DFT results

PBE run on Hf1 O8 Si1 Zr2 [Cmmm, no. 65] finished: cell length a = 6.688 Å, lattice constant b = 6.690 Å, unit-cell parameter c = 6.257 Å
PBEsol run on In9AlGa2N12 [P31m] finished: formation energy referenced to the P3m1 phases of In₃AlN₄ and In₃GaN₄ = -0.424 meV per atom
PBEsol run on orthorhombic PtSi(010) surface [Pnma, no. 62], 7.2 Å thick film (remark: doubtful) finished: electronic density of states at the Fermi level N(EF) = 0.335 states/eV per atom
PBE run on Cu3Au-type Ni₃In finished: cell length a = 3.745 Å; vs lab value: a = 3.75 Å (powder)